Simulation summary

AsLa2Pd (space group Cmcm, no. 63) | r2SCAN | DOS near E_F (about ±0.2 eV) 0.642 states/eV per atom
Co3Fe2Ni2, film with its surfaces parallel to the (100) planes, ~8 Å thick, indexed on the ordered crystal's axes, outermost Fe replaced by Cu | r2SCAN | WF 4.47 eV
Cu2P (space group P4/nmm, no. 129) | PET-MAD-S 1.6 (machine-learned potential) | Voigt–Reuss–Hill shear modulus 38.10 GPa | modulus of elasticity (Hill average) 104.3 GPa | elastic constant C11 188.2 GPa | elastic constant C12 90.92 GPa | elastic constant C13 101.7 GPa | elastic constant C33 235.0 GPa
GeO (space group Pca21, no. 29), free-standing 2D crystal, 2 ML | HSEsol | electron band mass 0.79 mₑ
ScGaAl (space group Pnma) | HSE06 | computed band gap 0.00 eV
δ′-NNb | LDA | computed band gap 0.00 eV [experiment: NNb (phase not stated): band gap 0 eV (a metal, no gap)]
AlNi2P(0 1 0) slab (space group P21/c, no. 14), 13.6 Å thick film | r2SCAN | WF 4.75 eV
B2RuTi2(1 0 0) slab (space group P4/mbm, no. 127), 5.8 Å thick film | r²SCAN+rVV10 | surface energy γ 3.97 J m⁻²
Fe3NiPt2(0 1 0) slab (space group C2/m, no. 12), 7.9 Å thick film | HSE12s | computed band gap 0.00 eV
CdHg4S6Zn (space group Cm, no. 8) | Stillinger-Weber (force field) | bulk modulus 67 GPa
Ba5Cd6 (space group P-6m2, no. 187) | PBEsol | formation enthalpy -0.27 eV/atom
NbSi6TaW (space group Fmm2, no. 42) | r2SCAN | DOS near E_F (about ±0.2 eV) 0.244 states/eV per atom
N2ScZr(1 1 0) slab (space group P4/mmm, no. 123), 6.8 Å thick film | r2SCAN | DOS near E_F (about ±0.2 eV) 0.204 states/eV per atom
CoS3V (space group P21/m, no. 11) | PBEsol | volume 14.3 Å^3/atom
elpasolite F6InNaRb2, neutral F self-interstitial, simulation box of 30 atoms | r2SCAN | largest host-atom relaxation distance 0.916 Å
TiTa2W5 (space group I4/mmm), Sc substituting for Ti, 1 in 4 | r2SCAN | unit-cell edge length a 6.400 Å | unit-cell edge length c 6.413 Å | mean dopant-site bond length (CN = 8) 2.810 Å | volumetric strain based on volume per atom 0.674 %
LaNi2ScSi2(11-20) slab (space group P-3m1, no. 164), 6.2 Å thick film | PBEsol | DOS near E_F (about ±0.2 eV) 0.879 states/eV per atom
B2Cu2SSe3 (space group C2, no. 5), As-for-S substitution, substitution level 1/4 | DD-RSH-CAM | computed widest DOS gap near the Fermi level E_F 1.452 eV | total spin magnetic moment of the cell 1 Bohr magnetons | largest single-site spin moment (m_max) 0.175 Bohr magnetons
Li3PS4 (space group Pmn21, no. 31), Sb-for-S substitution (site 1 of 3), substitution level 1/16 | mTASK | total spin magnetic moment of the cell 0.997 Bohr magnetons | largest single-site spin moment (m_max) 0.376 Bohr magnetons
AlCCrTi(11-20) slab (space group P-6m2, no. 187), 4.4 Å thick film | HSE06 | DOS near E_F (about ±0.2 eV) 0.280 states/eV per atom
Hf2Rh3Y (space group P4/mmm, no. 123), neutral missing Y atom, vs. pure elements, 24 atoms/cell | PBEsol | formation enthalpy 2.58 eV
Sr2ZnNAs (space group P21/m), (010) surface, 6.0 Å film | r2SCAN | ionization potential (IP) 3.58 eV
InSnBi (space group P3m1), (11-20) surface, 5.1 Å film | r2SCAN (remark: doubtful) | WF 3.77 eV
zinc-blende BeSe (space group F-43m), Co substituting for Be, 1 in 16 | r2SCAN | energy of substitution 1.48 eV
Bi4CdGa4S (space group R3m, no. 160) | PBEsol | volume 30.3 Å^3/atom
Hg3MgTe5Zn (space group Cm, no. 8), I-for-Te substitution (site 3 of 5), substitution level 1/15 | SOGGA | computed energy gap between occupied and unoccupied states 0.000 eV
BeSe2Zn(1 0 0) slab (space group Pmn21, no. 31), 9.5 Å thick film | HSE06 | surface energy γ 0.39 J m⁻²
GaSc2Sn3 (space group I41/amd, no. 141) | PET-MAD-S 1.6 (machine-learned potential) | Voigt–Reuss–Hill shear modulus 38.72 GPa | modulus of elasticity (Hill average) 96.26 GPa | elastic constant C11 112.5 GPa | elastic constant C12 59.69 GPa | elastic constant C13 33.88 GPa | elastic constant C33 91.92 GPa
Ba3C4Co (space group P-1, no. 2) | PET-OMat-S (machine-learned potential) | volume 21.4 Å^3/atom
Hf3InZn2 (space group P4/mmm, no. 123) | HSE06 | volume 19.3 Å^3/atom
Ta4IrCo (space group P4/mcc) | HSE06 (remark: doubtful: it includes the strain energy of another functional's geometry) | formation enthalpy -0.28 eV/atom
Ca2CdSb2 (space group Pnma, no. 62) | PBEsol | volume 28.5 Å^3/atom [experiment: volume 29.25 Å³/atom (120 K, diffraction)]